Simulation summary

Q: What does GGA-PBEsol give for ordered Ba₀.₅Sr₀.₅O (#123) (at p = 6 GPa)?
A: The calculated band gap is 1.78 eV.

Task: estimate the GW (G₀W₀@PBE) result for ordered K₀.₅Na₀.₅HO (#6).
Answer: calculated band gap 5.66 eV

Task: estimate the r²SCAN result for Zr2TaMoC4 (C2/m) (+1.5% biaxial strain in the (100) plane).
Answer: calculated band gap 0.00 eV

Q: What does PBE+D3(BJ) give for WHfS₄ (#160) (fixed WMoS₄ cell)?
A: The calculated band gap is 0.00 eV.

Q: What does B3LYP give for Y3GaN4 (R-3m) (on the lattice of Y3ScN4)?
A: The calculated band gap is 2.17 eV.

Task: estimate the HSE result for GeSi₂O₆ (#21) (at p = 12 GPa).
Answer: calculated band gap 6.44 eV

Task: estimate the HSE06@PBE result for 4H-zinc sulphide (#186) (input structure: variant 2 in space group P63mc).
Answer: calculated band gap 3.20 eV
In experiments on it, the band gap is 3.85 eV (4H).

Task: estimate the r²SCAN result for ilmenite (TiFeO₃) (under biaxial strain of +2.4% in the (0001) plane).
Answer: calculated band gap 0.17 eV

Task: estimate the GGA-PBEsol result for ordered ScIn₀.₅Ga₀.₅Se₃ (#146) ((0001) in-plane biaxial strain of +3%, no out-of-plane cell relaxation).
Answer: calculated band gap 0.92 eV

Task: estimate the GGA-PBE result for NaYMn₂O₆ (#187).
Answer: calculated band gap 0.00 eV

Task: estimate the GGA-PBE result for Fe₂CoNi (#123) (under biaxial strain of -2.25% in the (001) plane).
Answer: calculated band gap 0.00 eV

Q: What does HSE06@PBE give for SrAl₂HfO₆ (#123) (at p = 15 GPa)?
A: The calculated band gap is 4.02 eV.

Task: estimate the LDA+U result for CrNbO4 (I-4m2).
Answer: calculated band gap 1.39 eV
Measurements on CrNbO4 (alloy, P42/mnm) find a band gap of 2.39 eV (UV-vis diffuse reflectance).

Task: estimate the HSE06@PBE result for yttrium tantalate (YTaO₄) (#115) (fixed InTaO₄ cell).
Answer: calculated band gap 4.44 eV
When unstrained YTaO4 (phase not stated) is measured, the optical gap is 5.0 eV (luminescence excitation spectrum).

Task: estimate the HSEsol result for tetragonal strontium stannate.
Answer: calculated band gap 2.97 eV
Experimentally, SrSnO3 (Pnma) has a band gap of 3.93 eV.

Q: What does GGA-PBEsol give for SrEu (#65) (strained +3% in shear between [010] and [001])?
A: The calculated band gap is 0.00 eV.

Task: estimate the r2SCAN+rVV10 result for cubic STO (#221) (ε_[110] = +1%, uniaxial).
Answer: calculated band gap 2.23 eV
As measured, unstrained SrTiO3 (cubic perovskite, Pm-3m) has a band gap of 3.2 eV.

Task: estimate the GGA-PBEsol result for CoPt (#221) (fixed CoFe cell).
Answer: calculated band gap 0.00 eV
In experiments on unstrained CoPt (phase not stated), the band gap is 0 eV (metallic, no gap).

Task: estimate the GGA-PBEsol result for lithium nitride (Li₃N) (#191) (under biaxial strain of +0.5% in the (0001) plane).
Answer: calculated band gap 1.07 eV
In experiments on unstrained Li3N (hexagonal alpha-Li3N, P6/mmm), the band gap is 2.18 eV (single crystal, optical measurement).

Task: estimate the RPBE result for ilmenite zinc metastannate.
Answer: calculated band gap 1.71 eV
As measured, it has a band gap of 3.7 eV (powder, optical absorption).

Task: estimate the HSE06@PBE result for hafnia (HfO₂) (#154).
Answer: calculated band gap 6.03 eV
As measured, HfO2 (phase not stated) has a band gap of 5.8 eV (approximate).

Q: What does GW (G₀W₀@PBE) give for tetragonal rutile stannic oxide ((110) in-plane biaxial strain of +2.4%, no out-of-plane cell relaxation)?
A: The calculated band gap is 1.50 eV.
In experiments on unstrained SnO2 (tetragonal, P42/mnm), the band gap is 3.6 eV.

Task: estimate the GGA-PBEsol result for NiInSn2 (P-6m2) (on the lattice of AuInSn2).
Answer: calculated band gap 0.00 eV

Q: What does PBE+D4 give for NaAlTe₂ (#140)?
A: The calculated band gap is 1.23 eV.

Task: estimate the GGA-PBEsol result for YSc₄N₅ (#166) (ε_[0001] = +0.5%, uniaxial).
Answer: calculated band gap 0.00 eV

Task: estimate the LDA result for SnSi₂ (#44).
Answer: calculated band gap 0.19 eV

Task: estimate the SCAN result for CuPt-ordered GaAlAs2 (R3m) (at 1 GPa).
Answer: calculated band gap 1.06 eV

Q: What does r²SCAN give for Mg₂CdCaS₄ (#8)?
A: The calculated band gap is 3.03 eV.

Q: What does HSE give for SnSF₂ (#123)?
A: The calculated band gap is 0.00 eV.

Task: estimate the LDA (VWN) result for Sb2Te3 (R-3m) (-1% biaxial strain in the (0001) plane).
Answer: calculated band gap 0.00 eV
As measured, unstrained Sb2Te3 (rhombohedral, R-3m) has a band gap of 0.3 eV.

Task: estimate the PBEsol0 result for InScAl₂O₆ (#14).
Answer: calculated band gap 4.12 eV

Q: What does r²SCAN give for InBAl₂As₄ (#6)?
A: The calculated band gap is 0.80 eV.